Calculated properties

[HSE] orthorhombic tin monoselenide (Pnma, no. 62), +2.4% shear strain between [100] and [010]: calculated band gap = 1.11 eV; vs lab value: unstrained SnSe (Pnma): band gap 0.88 eV (polycrystal, 95% dense, UV-Vis-NIR reflectance)
[MS2] RhSrBaH5 (Imm2, no. 44), -1.2% uniaxial strain along [100] (remark: doubtful): hole mass (harmonic mean over directions) = 1.979 m_e